First-principles data

At the r2SCAN level, wurtzite GaN in P63mc (-1% biaxial strain in the (10-10) plane) shows a lattice constant c of 5.142 Å, a density of 6.163 g/cm³, a mean distance to the nearest neighbour of 1.940 Å, a shortest distance from Ga to its first shell of neighbours of 1.940 Å, a longest distance from Ga to its first shell of neighbours of 1.945 Å and a strain normal to the (10-10) plane of 0.660 %. Experimentally, GaN (wurtzite, P63mc) has c = 5.185 Å (298 K, unstrained). Experimentally, unstrained GaN (wurtzite, P63mc) has a density of 6.1 g/cm³ (300 K).

According to PET-MAD-S 1.6 (machine-learned potential), cubic Fr2 I6 In1 Lu1 in Fm3̄m, no. 225 has a volume of 49.6 Å³ per atom.

According to r2SCAN, orthorhombic Li2 Pb1 S3 in Imm2, no. 44 (remark: doubtful: two programs disagree under PBEsol) has a lattice constant c of 5.617 Å.

At the DD-r²SCANH level, tetragonal K2 O2 Zn1 in I4/mmm, no. 139 shows a calculated smallest direct gap of 5.148 eV.

According to r2SCAN, rhombohedral Pd5 Pt3 in R3̄m, no. 166 (on the lattice of Pt3Ag5) (remark: doubtful) has a density of states within about 0.2 eV of the Fermi level of 2.091 states/eV per atom.

According to r²SCAN+D3(BJ), rhombohedral perovskite KNbO₃ (+2% biaxial strain in the (11-20) plane, other dimensions held) (remark: without LO-TO splitting) has a highest zone-center phonon frequency of 609 cm⁻¹. As measured, unstrained KNbO3 (R3m) has a highest zone-centre phonon of 600 cm⁻¹ (A1(TO) frequency).

At the r2SCAN level, tetragonal Ag2 Y1 Zn2 in I4/mmm, no. 139 (+2.4% biaxial strain in the (110) plane, other dimensions held) (remark: without LO-TO splitting) shows a highest zone-center phonon frequency of 205 cm⁻¹.

At the HSE06 level, fergusonite LaNbO4 in C2/c (+1% biaxial strain in the (010) plane) shows a calculated band gap of 5.33 eV. Experimentally, LaNbO4 (C2/c) has an optical gap of 4.35 eV (from a fit that allows for excitons, at an unstated temperature, by diffuse reflectance, on a powder).

According to MACE-MPA-0 (machine-learned potential), tetragonal Ca1 Ge1 O2 S1 in P4mm, no. 99 has a lowest optical phonon at the zone centre (negative if imaginary) of 139.7 cm⁻¹.

At the HSE06+BSE level, SnH4 in C2/c (at 3 GPa) shows a refractive index at 589 nm with excitons of 2.159.

At the PET-OMAD-S (machine-learned potential) level, In2GaAlO6 in P-6m2 (+2.4% biaxial strain in the (0001) plane, other dimensions held) shows an energy relative to the unstrained cell of 16.31 meV/atom and a mean in-plane stress, positive in tension of 9.140 GPa.

At the r2SCAN level, rhombohedral As4 Ga4 In1 P1 in R3m, no. 160 (remark: without LO-TO splitting) shows a highest zone-center phonon frequency of 337 cm⁻¹.

According to r2SCAN, tetragonal Ag1 Au2 In2 Sn3 in P4̄m2, no. 115 has a density of states within about 0.2 eV of the Fermi level of 0.389 states/eV per atom.

At the OFR2 level, trigonal Ba1 Lu2 Se3 in P3̄m1, no. 164 shows a volume of 25.0 Å³ per atom.

At the LDA level, LiTaO2 in P63/mmc shows a static dielectric constant of 13.7.

According to PBEsol, RuNiSi2 in P4mm has a volume of 12.2 Å³ per atom.